First-principles data

Formula & Space group & System & Method & Result & expt. \\
\hline
tetragonal Fe2B & I4/mcm, no. 140 & - & revTPSS & largest atomic moment 1.95 μB; magnetisation 1.69 T; size of the spin polarisation at Fermi level 18 %; lead of parallel spins over the best other order 97 meV per magnetic atom & ordered moment = 1.9 μB (tetragonal CuAl2-type, for Fe), saturation magnetisation = 1.51 T (293 K) \\
K4CdAs2 & R-3m & start: r²SCAN & G0W0@r2SCAN & least direct gap by G0W0 from r2SCAN 1.84 eV; excess of the least direct gap over the band gap by G0W0 from r2SCAN 0.09 eV & - \\